According to PBEsol, δ-titanium hydride (+1% strain applied along the [110] axis) has a density of states within about 0.2 eV of the Fermi energy of 0.446 states/eV per atom, an average Fermi velocity of 2.197 10⁵ m/s, an elastic strain energy of -1.805 meV/atom and a σ<sub>uniaxial</sub> (tensile > 0) of -1.527 GPa. According to MACE-MPA-0 (machine-learned potential), CoFe2Si (space group Fm-3m) has a B<sub>0</sub> of 189 GPa. At the r2SCAN level, ZrTi<sub>2</sub>C<sub>3</sub> (space group Immm) (+2.4% [100]/[001] shear strain) shows an average nearest-neighbour interatomic distance of 2.174 Å, a minimum first-shell coordination distance d<sub>min</sub> of Ti of 2.148 Å and a largest Ti–ligand distance in the first coordination shell of 2.266 Å. At the LDA level, B11 TiAu (-2% (001) biaxial strain) shows an atomic volume of 16 Å^3/atom. When unstrained TiAu (Pm-3m) is measured, the volume is 17.23 Å³/atom (diffraction). According to MGGAC, RbCrSnSe4 (space group P1) has a magnetization M of 0.4 Bohr magnetons per atom. According to r2SCAN, scandium bromide (space group P6<sub>3</sub>/m) has an elastic tensor component C<sub>33</sub> of 98.23 GPa, an elastic tensor component C<sub>44</sub> of 4.92 GPa and a polycrystalline Poisson's ratio ν (Hill average) of 0.217. According to PBEsol, Zr<sub>6</sub>GeBi<sub>2</sub> (space group P-62c) has an enthalpy of formation of -0.5 eV/atom. According to HSE03, cobalt disilicide (space group C2/m) has a calculated electronic band gap of 0.0 eV. At the r2SCAN+SOC level, ZrV2WN2 (space group Pmma) shows a calculated electronic band gap of 0.0 eV. At the HSE06 level, Ba<sub>2</sub>TiSnO<sub>6</sub> (space group Pmm2) shows a unit cell dimension a of 4.051 Å, a cell parameter along the b axis of 8.054 Å, a cell length c of 4.122 Å, a volumetric mass density of 6.634 g/cm³ and an average nearest-neighbour interatomic distance of 2.125 Å. According to HSE06, LaAgS (space group P4/nmm) has a density of states within about 0.2 eV of the Fermi energy of 0.136 states/eV per atom. At the LDA level, BaLaTi2N5 (space group P4/mmm) shows a calculated electronic band gap of 0.0 eV.